Calculated properties

TiVGeSi3 (space group C2), (100) face, 6.2 Å thick film
functional: DFT (PBE)
DOS within ~0.2 eV of EF: 0.708 states/eV per atom

intermetallic NiCuAl (space group P3m1), point defect Al(Ni)⁰, cell size N_atoms = 27
functional: DFT (PBEsol)
remark: doubtful: the average over energy may be far from the value at the Fermi level itself, and can even change the other way
DOS within ~0.4 eV of EF: 0.529 states/eV per atom

MgGe3O4 (space group Amm2)
functional: rVV10
formation energy from the elements: -1.54 eV atom⁻¹

B2NP (space group Cm)
functional: PBE+D3(BJ)
remark: doubtful: it relaxed to a cell whose proportions differ from the given one's by over 8%
atomic volume: 9.5 Å³/atom

intermetallic HfRu (space group R-3m)
functional: DFT (PBE)
calculated band-gap energy: 0.00 eV

intermetallic CaMnBi2 (space group P4/nmm), (100) face, 4.5 Å thick film
functional: r2SCAN meta-GGA
remark: not the ground state
net magnetization: 1.07 μ_B/atom

alpha-V2O5 (space group Pmmn), (010) face, 5.8 Å thick film
functional: r2SCAN meta-GGA
mean NN distance: 1.701 Å
film thickness (nucleus to nucleus): 4.394 Å
shortest nearest-neighbor distance: 1.599 Å

B1 GaN, (001) face, 10.7 Å thick film
functional: WC
WF: 4.81 eV
observed: GaN (P63mc): work function = 4.1 eV

magnesium zinc oxide (MgZnO2) (space group R-3m), (11-20) face, 7.4 Å thick film
functional: HSE06@PBE
calculated band-gap energy: 2.70 eV
observed: Mg0.5Zn0.5O (alloy): band gap = 4.5 eV (film)

perovskite BaZrS3 (space group Pnma), (001) face, 10.5 Å thick film
functional: DFT (PBEsol)
remark: doubtful: a label or description may not fit the structure that was computed
ionisation energy: 5.77 eV

AgCu6 (space group C2/m)
functional: EAM (force field)
remark: without LO-TO splitting
highest phonon wavenumber at q = 0 (without LO–TO splitting): 229 1/cm

Sn4SSe7, point defect S(Se)⁰ (site 4 of 7) in a sheet, cell size N_atoms = 36
functional: HSE06 hybrid DFT
remark: doubtful
electron affinity (EA): 5.17 eV

Al6P3As2Sb (space group C2), (100) face, 18.0 Å thick film
functional: DFT (PBE)
ionisation energy: 5.25 eV

titanium oxide (TiO2) (space group Pnma), (010) face, 3.7 Å thick film
functional: DFT (PBEsol)
E_surf: 0.38 J/m²
observed: TiO2 (rutile, P42/mnm): mean surface energy = 2.2 J/m² (calorimetry)

HfSc5FeSb2 (space group Amm2)
functional: DFT (PBE)
DOS within ~0.4 eV of EF: 0.996 states/eV per atom
ΔH_mix relative to Sc6FeSb2 (P-62m) and Hf6FeSb2 (P-62m): 31.82 meV/atom

magnesium manganese tin germanide (MgMn6Sn5Ge) (space group P6mm)
functional: DFT-LDA
net magnetization: 1.11 μ_B/atom

hafnium zirconium titanium sulfide (HfZrTiS6) (space group R3), freestanding sheet, 1L nanosheet
functional: PET-MAD-S 1.6+D3(BJ) (machine-learned potential)
formation energy from the elements: -1.70 eV atom⁻¹

cubic BaZrO3, point defect Vac(Ba)⁰, cell size N_atoms = 40
functional: PW91
remark: doubtful: the moment doesn't fit the electron count, so bands are partly filled on this k-mesh
net spin magnetic moment per cell: 0.972 μB
highest spin moment of any atom: 0.044 μB

Bi3SbS2Te4 (space group Cm), freestanding sheet, layer count 2
functional: r2SCAN+D3(BJ)
mean NN distance: 2.928 Å
vertical distance between the top and bottom atoms: 17.49 Å
average spacing between neighboring layers: 10.12 Å

intermetallic Pt3Au2Cu, (100) thin film, thickness: approx. 9 Å, indexing: ordered cell, substitution: Ni for outermost Au
functional: DFT (PBE)
WF: 4.90 eV

RbLaCl4 (space group R-3m), (11-20) surface, 7.6 Å film
functional: PET-OMAD-S (machine-learned potential)
E_surf: 0.10 J/m²

yttrium aluminum oxide (YAlO3) (space group R-3c), (11-20) face, 7.9 Å thick film
functional: DFT (PBE)
electron affinity (EA): 2.56 eV

Mn2ZnAl (space group P4/mmm), (110) surface, 3.8 Å film
functional: DFT (PBEsol)
net magnetization: 1.65 μ_B/atom

Pb3S2Se (space group C2/m), (100) surface, 6.4 Å film
functional: DFT (PBEsol)
calculated band-gap energy: 0.00 eV

Ta2Nb3N5 (space group Amm2), (010) surface, 7.4 Å film
functional: DFT (PBE)
DOS within ~0.2 eV of EF: 0.556 states/eV per atom

TlGaSSe, neutral S-on-Se antisite in a sheet, 36-atom cell
functional: HSE06@PBE
remark: doubtful
electron affinity (EA): 4.67 eV

gamma-Si3N4, point defect Vac(N)⁰, 28-atom simulation cell, Si-rich chemical potentials
functional: PET-OMat-S (machine-learned potential)
formation energy: 2.31 eV

niobium phosphide (NbP) (space group I41md), (100) face, 5.0 Å thick film
functional: HSE06 hybrid DFT
WF: 4.60 eV

B20 NiSi
functional: DFT-LDA
atomic volume: 10.8 Å³/atom
observed: NiSi (Pnma): volume = 12.09 Å³/atom (diffraction)

gallium aluminum nitride (GaAl3N4) (space group R-3m), point defect O(i)⁰, vs. pure elements, 32 atoms/cell
functional: DFT-LDA
formation energy: 1.42 eV

PbSbO2Br (space group I4mm), (100) face, 5.9 Å thick film
functional: HSE06@PBE
calculated minimum vertical band gap: 2.200 eV
observed: bulk PbSbO2Br (alloy, I4/mmm): band gap = 2.67 eV (UV/Vis diffuse reflectance)

BiSbSeTe2 (space group Pm), freestanding sheet, 1L nanosheet
functional: PBE+D3(BJ)
formation energy from the elements: -0.13 eV atom⁻¹